Computed values

Calculations on Ba3Au2O6 (I4/mmm, No. 139) with MACE-MPA-0 (machine-learned potential) (remark: without LO-TO splitting) yield a top zone-centre optical mode of 515 cm-1.
With DFT (PBE), we obtain for Er3V2MnGe6 (Cmmm, No. 65) a cell volume per atom of 18.0 Å³ per atom.
With DFT (PBEsol), we obtain for AuAgSb (P4/nmm, No. 129) an electronic DOS in a window of about ±0.2 eV centered on the Fermi energy of 0.325 states/eV per atom.
Calculations on InGaS2 (R3m, No. 160) (in the InGaSe2 lattice) with PET-MAD-S 1.6+D3(BJ) (machine-learned potential) yield a C11 of 62.57 GPa, a C12 of 13.36 GPa, a C13 of -0.10 GPa, a C33 of -0.27 GPa and a C44 of 4.69 GPa.
Calculations on Mg2TiSiO6 (R3) with r2SCAN+rVV10 yield an electron effective mass m* of 2.45 mₑ.
Calculations on Zn2STe (R3m, No. 160) with PBE+D3 (remark: doubtful: the gap is so narrow that the bands may be inverted) yield a directional harmonic mean hole mass ⟨1/mh*⟩⁻¹ of 0.187 mₑ.
Calculations on Cd2SeTe (P-4m2, No. 115) (biaxial ε∥ = -2.4%, (001) plane) with PET-OMAD-S+D3(BJ) (machine-learned potential) (remark: without LO-TO splitting) yield a top zone-centre optical mode of 184 cm-1.
With DFT (PBEsol), we obtain for TaNbMo2Al12 (Pmmm, No. 47) ([100] axis strained uniaxially by -2.4%) an electronic DOS in a window of about ±0.4 eV centered on the Fermi energy of 0.366 states/eV per atom, an elastic strain energy of 3.709 meV/atom and a uniaxial stress (tension positive) of -3.311 GPa.
Calculations on ZrSi4N5 (R-3m, No. 166) with AM05 (remark: doubtful: it includes the strain energy of another functional's geometry) yield a ΔEf of -0.55 eV atom⁻¹.
With DFT (PBE), we obtain for a sheet of MoReSe4 (uniaxial Δa/a0 = +2.25%, with a the shortest lattice vector) a vacuum work function of 4.23 eV.
Calculations on Bi2RuFeO6 (R3, No. 146) (biaxial ε∥ = +1%, (0001) plane) with DFT (PBEsol) yield an electronic DOS in a window of about ±0.2 eV centered on the Fermi energy of 0.667 states/eV per atom, a near-EF spin polarization of 20.16 %, a maximum spin magnetic moment on a single atom of 3.605 μ_B, an elastic strain energy of 1.710 meV/atom and an average in-plane stress (σxx + σyy)/2 (tensile > 0) of 2.441 GPa.
Calculations on PtIrNi2Si4 (Pm) with SevenNet-0 (machine-learned potential) yield a cell volume per atom of 13.6 Å³ per atom.
Calculations on ZrCoBi (F-43m, No. 216) with DFT (PBEsol) yield an a of 6.140 Å, a crystallographic density Dx of 10.30 g/cc and a mean nearest-neighbour (NN) spacing of 2.659 Å. When it is measured, a = 6.174 Å (polycrystal, X-ray diffraction).
With DFT (PBEsol), we obtain for Tl2LiInCl6 (P-3m1, No. 164) ([0001] axis strained uniaxially by +1%) a computed band gap of 3.40 eV.
With PET-OMat-S (machine-learned potential), we obtain for Ga3AlN4 (P-43m, No. 215) a cell volume per atom of 11.5 Å³ per atom.
With DFT (PBEsol), we obtain for NaGaTe2 (I4/mcm) (on the lattice of AgGaTe2) a mean nearest-neighbour (NN) spacing of 2.836 Å and an avg. NN distance at the Na site (6 neighbors) of 3.016 Å.
Calculations on BAl5N5P (P3m1, No. 156) (+2.4% strain along [0001], no Poisson relaxation) with DFT-LDA yield a mean nearest-neighbour (NN) spacing of 1.851 Å, a minimum distance from B to its nearest neighbors of 1.594 Å and a distance from boron to the furthest atom in its first coordination sphere of 1.594 Å.
Calculations on Ba2SrSi6N2O12 (P3, No. 143) (12 GPa) with DFT (r2SCAN) yield a relative volume change of -11.37 %.
With GFN1-xTB (tight binding), we obtain for a sheet of aluminium phosphide (AlP) (remark: without LO-TO splitting) a top zone-centre optical mode of 453 cm-1.
Calculations on GeSc4Te7 (P-3m1, No. 164) with DFT-LDA yield a cell volume per atom of 27.6 Å³ per atom.
Calculations on ZrHfO4 (Pmmn, No. 59) with DFT-LDA yield a ΔEf of -3.93 eV atom⁻¹.
Calculations on LiSc2Ga2 (P4/mbm, No. 127) with DFT (r2SCAN) yield a computed band gap of 0.00 eV.
With AM05, we obtain for hcp zirconium (+2% strain along [11-20], no Poisson relaxation) an electronic DOS in a window of about ±0.2 eV centered on the Fermi energy of 1.056 states/eV per atom and an average Fermi velocity of 3.179 10⁵ m/s.
Calculations on Co3Fe (Pm-3m, No. 221) with PW91 yield an electronic DOS in a window of about ±0.2 eV centered on the Fermi energy of 1.011 states/eV per atom, an average Fermi velocity of 3.202 10⁵ m/s, a near-EF spin polarization of -70.05 % and a maximum spin magnetic moment on a single atom of 2.679 μ_B.
With PET-OMAD-S (machine-learned potential), we obtain for Li2AuCuCd4 (R3m, No. 160) a cell volume per atom of 16.9 Å³ per atom.
With MACE-MPA-0 (machine-learned potential), we obtain for Ti3PtPd2Ge3 (Amm2, No. 38) an isotropic shear modulus μ (Hill approximation) of 60.68 GPa and a Young's modulus (Voigt–Reuss–Hill average) of 161.1 GPa.
Calculations on Sr2TiMnO6 (P4/mmm, No. 123) with hybrid DFT (HSE06) (remark: not the ground state) yield a magnetization M of 0.30 μB/atom.
Calculations on InGaAl2P4 (R3m, No. 160) (+1.5% strain along [0001], no Poisson relaxation) with DFT (PBEsol) yield a directional harmonic mean hole mass ⟨1/mh*⟩⁻¹ of 0.336 mₑ, an elastic strain energy of 2.275 meV/atom and a uniaxial stress (tension positive) of 2.315 GPa.
With SevenNet-l3i5 (machine-learned potential), we obtain for InSbSeTe2 (R3m, No. 160) (remark: doubtful: it includes the strain energy of another functional's geometry) a ΔEf of -0.25 eV atom⁻¹.
Calculations on natroxalate (NaCO2) ([010] axis strained uniaxially by -0.5%) with DFT (PBEsol) yield a softest optical mode frequency at q = 0 (negative if unstable) of 55.57 cm-1, a mean high-frequency relative permittivity of 2.360 and a long-wavelength refractive index n∞ averaged over polarisation directions of 1.536. As measured, unstrained NaCO2 (P21/c) has a refractive index of 1.592 (at 589 nm, greatest principal value).
With DFT (PBE), we obtain for Mo2Ag2Cu (I4mm, No. 107) an a of 2.697 Å, a unit-cell parameter c of 21.43 Å, a crystallographic density Dx of 10.04 g/cc, a mean nearest-neighbour (NN) spacing of 2.692 Å, a minimum distance from Cu to its nearest neighbors of 2.685 Å and a distance from copper to the furthest atom in its first coordination sphere of 2.774 Å.
With RPBE, we obtain for InAl2GaPAs3 (Pm, No. 6) ((001) biaxial strain, ε∥ = +1.5%, ε⊥ = 0) a computed band gap of 1.09 eV.